TiSSe, Fe_Ti center in a sheet, dopant: Fe, 14.3% / GGA-PBEsol (remark: doubtful) / conduction band minimum below the vacuum level: 5.8 eV
ordered In0.5Al0.5As0.5P0.5 (11-20) [P3m1], 4.1 Å slab / HSE06@PBE / theoretical minimum direct energy gap: 2.864 eV
Li2AgAl [F-43m], Va_Li[0] center (next to 4 Ag and 4 Li), 32 atoms/cell / SCAN / average DOS within approximately ±0.4 eV of the Fermi level: 0.320 states/eV per atom
BiSeI [Pnma] / MACE-MPA-0 (machine-learned potential) / V/N: 38 Å³ per atom; vs experiment: volume = 32.34 Å³/atom (293 K, diffraction)
LiSiTaO5 [C2/c] / GGA-PBEsol / enthalpy of formation: -2.8 eV per atom
YAlO3 [R-3c] / GGA-PBEsol / V/N: 10 Å³ per atom; vs experiment: YAlO3 (P63/mmc): volume = 12.34 Å³/atom (diffraction)
rock-salt LiCl (110) [Fm-3m], 7.2 Å slab / optB88-vdW / conduction band minimum below the vacuum level: 1.6 eV
Mo2SiGe [P21] / GGA-PBE / V/N: 15 Å³ per atom
K2NaAlAs2 [Ibam] / HSE06@PBE / theoretical band gap Eg: 1.7 eV
ordered CoBr2.5Cl0.5 [Amm2] / DFT-LDA (remark: doubtful: it includes the strain energy of another functional's geometry) / excess enthalpy over a mechanical mixture of P63/mcm CoCl3 and P63/mcm CoBr3: -0.245 meV/atom
Pt5TlSi [P4/mmm], Va_Tl[0] center, +2.25% biaxial strain in the (001) plane of the ordered structure, 28-atom supercell, referenced to the pure elements / GGA-PBE (remark: doubtful: it includes the strain energy of another functional's geometry) / E_form: 1.6 eV
BaCuRuAs2 [I-4m2], Ru_Cu[0] center, 25-atom supercell, elemental reference states / RPBE (remark: doubtful: it includes the strain energy of another functional's geometry) / E_form: -0.8 eV
CuAl2-type CrSb2 (101) [I4/mcm], 10.8 Å slab / GGA-PBE / surface energy σ: 0.6 J m⁻²
alpha-cristobalite SiO2, Sb_Si center, 1 out of 8 / DFT-LDA (remark: doubtful: it includes the strain energy of another functional's geometry) / substitutional energy: 6.8 eV
γ-Y2Si2O7 (010), 16.2 Å slab / revTPSS / conduction band minimum below the vacuum level: 1.9 eV
Hf2TiSnO8 [P2] / r2SCAN meta-GGA / theoretical band gap Eg: 3.5 eV
Ge2N2O (110) [Cmc21], 9.8 Å slab / vdW-DF-cx (remark: doubtful: it includes the strain energy of another functional's geometry) / surface energy σ: 1.4 J m⁻²
nisbite (NiSb2) / GGA-PBE / average DOS within approximately ±0.2 eV of the Fermi level: 0.431 states/eV per atom
TiNbN2 (001) [I41/amd], 6.4 Å slab / GGA-PBEsol / average DOS within approximately ±0.2 eV of the Fermi level: 0.551 states/eV per atom
SnWS2Se2 [P-6m2] / r2SCAN+rVV10 / theoretical band gap Eg: 0.0 eV
InSb (110), 13.8 Å slab / LAK / conduction band minimum below the vacuum level: 3.8 eV; vs experiment: electron affinity = 4.59 eV (single crystal, (110) face, photoelectric threshold minus gap)
CoCuAl2 [P4/mmm], Cu_Co[0] center, 32 atoms/cell / r2SCAN meta-GGA / average DOS within approximately ±0.4 eV of the Fermi level: 0.375 states/eV per atom
Mg2Sn2As3 (11-20) [R3m], 4.1 Å slab / GGA-PBE / surface energy σ: 0.3 J m⁻²
ordered MgCd0.5Zn0.5SO [Pm] / GGA-PBEsol / V/N: 17 Å³ per atom
Ni2AuSn (001) [Cmcm], 8.6 Å slab / vdW-DF-cx / average DOS within approximately ±0.2 eV of the Fermi level: 0.699 states/eV per atom
MnP-type PdGe (010) [Pnma], 3.6 Å slab / GGA-PBE / average distance from each atom to its closest neighbor: 2.539 Å / vertical distance between the film's topmost and bottommost nuclei: 2.695 Å / minimum nearest-neighbour distance: 2.539 Å
Y2Se3, Va_Se[0] center (6-fold site) in a sheet, 35 atoms/cell / GGA-PBE / ionization potential (IP): 5.3 eV
θ-Al2O3 [C2/m], (001) surface, 22.0 Å film / r2SCAN meta-GGA / ionization potential (IP): 6.8 eV
AgGaSbCl (11-20) [R3m], 4.4 Å slab / HSE06+D3(BJ) / ionization potential (IP): 6.0 eV
PdNiAl3 [P3m1], (11-20) surface, 6.1 Å film / DFT-LDA / average DOS within approximately ±0.2 eV of the Fermi level: 0.437 states/eV per atom
RhCoAl2 [P4/mmm], Va_Co[0] center, 32-atom supercell, elemental reference states / MACE-MPA-0 (machine-learned potential) / E_form: 1.1 eV
ZrSnSSe3 [Cm], Ta_Zr center (site 2 of 2), 1 out of 6 / PET-OMat-S+D3(BJ) (machine-learned potential) / substitutional energy: 1.6 eV